First-principles data

- ZnMgPN3 (Cc): a hybrid's calculation of manganese's light (HSE06 ΔSCF on r2SCAN+U's structure, scaled to measurement) luminescence energy of divalent manganese 1.77 eV
- W2FeBa3O12 (C2/c): r2SCAN+U heat of formation -2.4 eV atom⁻¹